* NaCl-type lithium bromide: HSE06+D3 computed least direct gap 6.60 eV; vs measured: band gap = 7.95 eV (NaCl structure)
* BaV2O5(SeO3) (Pnma), using the r²SCAN-relaxed structure: B3LYP computed least direct gap 3.62 eV; vs measured: band gap = 2.13 eV (powder, UV-vis diffuse reflectance)
* Na2SO3 (P-3): HSE06 computed least direct gap 6.73 eV
* schafarzikite (FeSb2O4): r2SCAN0 computed least direct gap 2.91 eV